Simulation summary

Bi2 S1 Se1 Te1, sheet, biaxial strain ε_∥ = +1.5%
functional: PBE+D3(BJ)
remark: doubtful
ionization potential (IP): 6.0 eV

Pb1 Te2 Zn1 [No. 140]
functional: GGA-PBEsol
electronic DOS in a window of about ±0.2 eV centered on the Fermi energy: 0.502 states/eV per atom

Ag1 Zr3 [No. 221], -1% isotropic strain within the (001) plane
functional: AM05
lowest optical phonon frequency at Γ (imaginary shown as negative): 116.5 1/cm

wurtzite indium monoantimonide [No. 186]
functional: AM05
remark: doubtful
shear modulus (VRH average): 19.35 GPa
isotropic Young's modulus in the Voigt–Reuss–Hill (VRH) scheme: 50.23 GPa
elastic modulus C11: 69.27 GPa
elastic modulus C12: 33.15 GPa
elastic modulus C13: 21.63 GPa
elastic modulus C33: 81.57 GPa
experimental value: InSb (zincblende, F-43m): shear modulus 24.2 GPa (isotropic polycrystal average), Young's modulus 61.9 GPa (isotropic polycrystal average)

Co6 Nb1 Ti1 [No. 123]
functional: SevenNet-0 (machine-learned potential)
formation energy per atom: -0.2 eV per atom

ordered AgSe₀.₅S₀.₅ [No. 166]
functional: PET-OMat-S (machine-learned potential)
shear modulus (VRH average): 19.17 GPa
isotropic Young's modulus in the Voigt–Reuss–Hill (VRH) scheme: 53.25 GPa
elastic modulus C11: 102.4 GPa
elastic modulus C12: 63.40 GPa
elastic modulus C13: 72.11 GPa
elastic modulus C33: 98.41 GPa

Cu3Cr2MnO6 [C2/m]
functional: PBE+U
formation energy per atom: -1.7 eV per atom

lanthanum yttriate [No. 164], +3% isotropic strain within the (0001) plane
functional: GGA-PBEsol
lattice strain perpendicular to the (0001) planes: -3.704 %

Sr1 Te6 Zr1, sheet, biaxial strain ε_∥ = -0.75%
functional: GGA-PBEsol
mean NN distance: 3.053 angstrom
height difference Δz between the highest and lowest atoms: 9.186 angstrom
smallest first-neighbour distance of zirconium: 2.960 angstrom
distance from zirconium to the furthest atom in its first coordination sphere: 3.159 angstrom

cubic zirconium(III) nitride
functional: CHGNet 0.3.0 (machine-learned potential)
shear modulus (VRH average): 48.02 GPa
isotropic Young's modulus in the Voigt–Reuss–Hill (VRH) scheme: 134.3 GPa
elastic modulus C11: 289.9 GPa
elastic modulus C12: 185.1 GPa
elastic modulus C44: 45.30 GPa
ν_H: 0.398
experimental value: shear modulus 160 GPa, Young's modulus 340 GPa (sound velocity), C11 471 GPa (rock salt), C12 88 GPa (295 K, neutron scattering), C44 138 GPa (rock salt), Poisson's ratio 0.25

MgCdZn2Te4 [Pm]
functional: rSCAN
remark: doubtful: it includes the strain energy of another functional's geometry
formation energy per atom: -0.7 eV per atom

orthorhombic divanadium pentoxide [No. 59], P = 2 GPa
functional: HSE03
calculated minimum direct energy gap: 3.236 eV
experimental value: V2O5 (Pmmn) at ambient pressure: smallest direct gap 2.3 eV (powder, diffuse reflectance)

Li1 Pt2 [No. 227]
functional: r²SCAN
mean atomic volume: 17 Å³ per atom
experimental value: volume 18.29 Å³/atom (diffraction)

ordered Mg₀.₅Zn₀.₅GeO₃ [No. 146], under uniaxial strain of -2.4% in the [11-20] direction
functional: HSE06@PBE
calculated bandgap energy: 4.9 eV

Mo1 S2 Zr1 [No. 25]
functional: HSEsol
calculated bandgap energy: 0.0 eV

WNb3 [P4/mmm]
functional: LAK
electronic DOS in a window of about ±0.2 eV centered on the Fermi energy: 1.165 states/eV per atom
Fermi-surface average of v_F: 5.326 10⁵ m/s

Mn2FeTe3 [R-3c], at 8 GPa
functional: r2SCAN+rVV10
electronic DOS in a window of about ±0.4 eV centered on the Fermi energy: 0.804 states/eV per atom
DOS spin polarization near E_F: -32.06 %
maximum local spin moment: 2.896 μ_B

Ru2CoNiSi8 [R3m]
functional: GGA-PBE
formation energy per atom: -0.4 eV per atom

GaAl2AsSb2 [Imm2]
functional: GGA-PBEsol
mean atomic volume: 27 Å³ per atom

hexagonal-diamond germanium
functional: GGA-PBE
bulk modulus K: 59 GPa
experimental value: Ge (phase not stated): bulk modulus 77 GPa (powder, from equation-of-state fit, energy-dispersive X-ray diffraction)

CsZnFeF6 [Imma]
functional: PBE+U
maximum local spin moment: 4.420 μ_B

ordered In₀.₅AlGa₀.₅Se₃, sheet, biaxial strain ε_∥ = +2.4%
functional: optB88-vdW
remark: doubtful
ionization potential (IP): 6.2 eV

Ge1 Si5 W3 [No. 8]
functional: SevenNet-l3i5 (machine-learned potential)
remark: without LO-TO splitting
ω_max(Γ): 466 1/cm

CuSiO3 [Pmn21], at 1 GPa
functional: PBE+D3(BJ)
mean atomic volume: 12 Å³ per atom
experimental value: CuSiO3 (R-3) at ambient pressure: volume 15.50 Å³/atom (diffraction)